Zr5Sn3 [P63/mcm] by DFT (PBEsol) → density of states within about 0.4 eV of the Fermi level 0.628 states/eV per atom
CoNi3Si8 [Pmmm], (001) in-plane biaxial strain of -2% by DFT (PBE) → density of states within about 0.4 eV of the Fermi level 0.203 states/eV per atom, energy relative to the unstrained cell 9.482 meV/atom, mean in-plane stress, positive in tension -5.742 GPa
CrTiNbN3 [P-3m1], +2.4% uniaxial strain along [0001] by RPBE → density of states within about 0.4 eV of the Fermi level 0.453 states/eV per atom, spin polarisation near the Fermi level 5.30 %, largest spin moment on one atom 2.364 μB
AgPd6AuSn4 [C2/m], +1% biaxial strain in the (001) plane by DFT (PBE) → density of states within about 0.4 eV of the Fermi level 0.337 states/eV per atom
MoSiC2 [P3m1], (11-20) in-plane biaxial strain of +3% by DFT (PBEsol) → density of states within about 0.4 eV of the Fermi level 0.464 states/eV per atom, energy relative to the unstrained cell 25.61 meV/atom, mean in-plane stress, positive in tension 12.32 GPa
ordered Ta0.5Nb0.5N [P3m1], at 5 gigapascals by DFT (PBEsol) → density of states within about 0.4 eV of the Fermi level 0.301 states/eV per atom
CrHf4NbN6 [P-3m1], +2.4% [0001] uniaxial strain by DFT-LDA → density of states within about 0.4 eV of the Fermi level 0.332 states/eV per atom, spin polarisation near the Fermi level -3.88 %, largest spin moment on one atom 1.829 μB
Ti3VS5Se3 [P3m1] by DFT (PBE) → density of states within about 0.4 eV of the Fermi level 0.399 states/eV per atom, spin polarisation near the Fermi level -4.85 %, largest spin moment on one atom 1.069 μB
MgCo6Si4Ge2 [P3m1], (0001) in-plane biaxial strain of -2% by DFT (PBEsol) → density of states within about 0.4 eV of the Fermi level 0.519 states/eV per atom, energy relative to the unstrained cell 13.35 meV/atom, mean in-plane stress, positive in tension -9.010 GPa
RuCoNi2Si8 [Cmmm], +2.25% biaxial strain in the (001) plane, other dimensions held by r2SCAN meta-GGA → density of states within about 0.4 eV of the Fermi level 0.261 states/eV per atom, energy relative to the unstrained cell 16.13 meV/atom, mean in-plane stress, positive in tension 8.173 GPa
Pb6C5Ge [P3m1] by rVV10 → density of states within about 0.4 eV of the Fermi level 0.345 states/eV per atom
Ti2PdNiSi2 [P21/m] by r2SCAN meta-GGA (remark: doubtful: the average over energy may be far from the value at the Fermi level itself, and can even change the other way) → density of states within about 0.4 eV of the Fermi level 0.454 states/eV per atom
W2MoVS8 [Pmm2], +1% uniaxial strain along [001] by vdW-DF-C09 → density of states within about 0.4 eV of the Fermi level 0.238 states/eV per atom
PtHgIn [R3m] by DFT (PBEsol) → density of states within about 0.4 eV of the Fermi level 0.403 states/eV per atom, energy relative to the P3m1 order with 67% unlike pairs -10.15 meV/atom
HfZrMo2N4 [P-6m2], +1% biaxial strain in the (0001) plane by DFT (PBE) → density of states within about 0.4 eV of the Fermi level 0.309 states/eV per atom, energy relative to the unstrained cell 3.712 meV/atom, mean in-plane stress, positive in tension 5.492 GPa
MnFePtNi [Pmm2], (001) in-plane biaxial strain of -1.5% by r2SCAN meta-GGA → density of states within about 0.4 eV of the Fermi level 0.594 states/eV per atom, largest spin moment on one atom 3.840 μB, energy relative to the unstrained cell 5.825 meV/atom, mean in-plane stress, positive in tension -4.724 GPa
Nb2CN [Pm], -2% biaxial strain in the (100) plane by DFT (PBEsol) → density of states within about 0.4 eV of the Fermi level 0.382 states/eV per atom, energy relative to the unstrained cell 16.48 meV/atom, mean in-plane stress, positive in tension -12.69 GPa
MgCu2O3 [P4mm], at 6 gigapascals by r2SCAN+rVV10 (remark: doubtful) → density of states within about 0.4 eV of the Fermi level 0.318 states/eV per atom
MoIrSiGe [Pmm2] by LAK → density of states within about 0.4 eV of the Fermi level 0.490 states/eV per atom
Nb3WNi4Si4 [Pm], -1.6% biaxial strain in the (001) plane by DFT (PBEsol) → density of states within about 0.4 eV of the Fermi level 0.576 states/eV per atom, energy relative to the unstrained cell 8.505 meV/atom, mean in-plane stress, positive in tension -6.352 GPa
Sc2Mo4Al3C3 [Cmcm], (001) in-plane biaxial strain of +1.6% by r2SCAN meta-GGA → density of states within about 0.4 eV of the Fermi level 0.569 states/eV per atom
ordered Sn1.5Ge0.5C [P3m1], at 6 gigapascals by r2SCAN+rVV10 → density of states within about 0.4 eV of the Fermi level 0.186 states/eV per atom
WMo2ReSe8 [Pmm2] by r2SCAN+rVV10 → density of states within about 0.4 eV of the Fermi level 0.215 states/eV per atom
BaMgPt6O8 [Pm-3] by DFT-LDA (remark: doubtful) → density of states within about 0.4 eV of the Fermi level 0.247 states/eV per atom
Ta4SnSe10 [R3m], +2.4% biaxial strain parallel to (0001), zero out-of-plane strain by DFT-LDA (remark: doubtful) → density of states within about 0.4 eV of the Fermi level 0.647 states/eV per atom
La4AgHgCu2Sb8 [I-42m], -3% uniaxial strain along [001] by PBE+D3(BJ) (remark: doubtful) → density of states within about 0.4 eV of the Fermi level 0.210 states/eV per atom
HfNb2TiO8 [Pm], -1.2% uniaxial strain along [100] by r2SCAN meta-GGA → density of states within about 0.4 eV of the Fermi level 0.442 states/eV per atom, energy relative to the unstrained cell 0.802 meV/atom, uniaxial stress, positive in tension -1.596 GPa
In3PSb2 [Cmcm] by SCAN (remark: doubtful: the cells may differ in a second way, such as a distortion that only some of them made, so their differences needn't come from the stated change) → density of states within about 0.4 eV of the Fermi level 0.420 states/eV per atom
Mn3Co6Ga2Sn [P-3m1], -3.6% uniaxial strain along [0001] by DFT (PBEsol) → density of states within about 0.4 eV of the Fermi level 0.535 states/eV per atom, largest spin moment on one atom 2.827 μB, uniaxial stress, positive in tension -14.61 GPa
ThFe4Al8 [I4/mmm] by r2SCAN meta-GGA → density of states within about 0.4 eV of the Fermi level 0.499 states/eV per atom, spin polarisation near the Fermi level -36.43 %, largest spin moment on one atom 1.913 μB [experiment: ordered moment = 1 μB (powder, for Fe, 1.5 K, neutron diffraction)]
Ag11CuSn4 [Pm], -1% biaxial strain in the (001) plane by DFT (PBE) (remark: doubtful: the k-mesh, or the interpolation on it, may be too coarse) → density of states within about 0.4 eV of the Fermi level 0.264 states/eV per atom
fct PtCo by optB86b-vdW (remark: not the ground state; doubtful: the run may have ended in a false, metastable or unconverged electronic or spin state) → density of states within about 0.4 eV of the Fermi level 1.578 states/eV per atom, largest spin moment on one atom 1.524 μB [experiment: ordered moment = 1.7 μB (for Co, on a powder)]